| Crystal | Space group | Theory | Remark | Enthalpy of formation [eV per atom] | experiment |
|---|---|---|---|---|---|
| ZrTiPd | P4/nmm, No. 129 | PBEsol | - | -0.46 | - |
| RaB2H6 | R3m, No. 160 | r2SCAN+SOC | - | -0.42 | - |
| LuZr3N4 | Pm-3m | LAK | - | -1.86 | - |
| GaHCl | I4/mmm, No. 139 | LDA | - | -0.54 | - |
| Mg2Zn2STe3 | Cm, No. 8 | vdW-DF3-opt2 | - | -0.74 | - |
| ordered Hf0.5Ti1.5Al | P-3m1, No. 164 | RPA@r2SCAN | doubtful: it includes the strain energy of another functional's geometry | -0.31 | - |
| PtMn3B2 | Fmm2, No. 42 | r2SCAN | - | -0.25 | - |
| NaSbTe2 | R3m, No. 160 | OFR2 | - | -0.46 | - |
| CdPb3Te4 | Pmm2, No. 25 | PBEsol | - | -0.33 | - |
| Mg3Hg3Zn2O8 | P4mm, No. 99 | PBEsol | - | -1.35 | - |
| MnCdZnO3 | P-3m1, No. 164 | HSE06 | not the ground state | -1.41 | - |
| Mo2O2BrCl7 | P1 | HSE06+D3(BJ) | - | -1.11 | - |
| ordered Ta0.5Nb0.5Mo | C2/m, No. 12 | HSE06 | - | -0.09 | - |
| CsKCd2Cl4Br2 | I4/mmm, No. 139 | PET-OMat-S (machine-learned potential) | - | -1.52 | - |
| HfSnO4 | I41/amd | WC | doubtful: it includes the strain energy of another functional's geometry | -2.40 | - |
| Ga5PAs2Sb2 | R3m | rMS-RPBEl | doubtful: it includes the strain energy of another functional's geometry | -0.22 | - |
| ordered TiZn0.75Hg0.25 | I4/mmm, No. 139 | MACE-MPA-0 (machine-learned potential) | - | -0.14 | - |
| magnesium silicide (Mg2Si) | P63/mmc, No. 194 | TM | - | 0.10 | Mg2Si (Fm-3m): formation enthalpy = -67 kJ/mol |
| WCo3AlCu | I4/mmm, No. 139 | r2SCAN | doubtful | -0.01 | - |
| KNaCa2I2Br4 | Amm2, No. 38 | SevenNet-0 (machine-learned potential) | - | -1.88 | - |
| TiSe3 | P21/m | HSE06+D3(BJ) | - | -0.98 | - |
| Ga2BP3 | Cmc21, No. 36 | PBEsol | - | -0.33 | - |
| RbNaLiAs | R3m, No. 160 | HSE06 | - | -0.50 | - |
| Pd2LiCd5 | Cmmm, No. 65 | r2SCAN | - | -0.32 | - |
| NaNbO3 | P4mm | AM05 | - | -2.45 | NaNbO3 (orthorhombic, Pbcm): formation enthalpy = -1287 kJ/mol (298 K) |
| NbVMo2 | Fm-3m, No. 225 | RPA@r2SCAN | - | -0.09 | - |
| ordered In0.75Ga0.25Se | Cmcm, No. 63 | PBEsol | - | -0.44 | - |
| Na2TeSOF4 | Cm, No. 8 | HSE06 | doubtful: it includes the strain energy of another functional's geometry | -1.81 | - |
| Mg2Si2PAs3 | C2, No. 5 | r2SCAN+rVV10 | - | -0.43 | - |
| CuHg2GaS4 | I-4, No. 82 | vdW-DF-cx | - | -0.52 | - |
| ScAg2In | Fm-3m, No. 225 | r2SCAN | - | -0.35 | - |
| chalcopyrite copper indium telluride | - | HSE06 | - | -0.43 | formation enthalpy = -107.1 kJ/mol |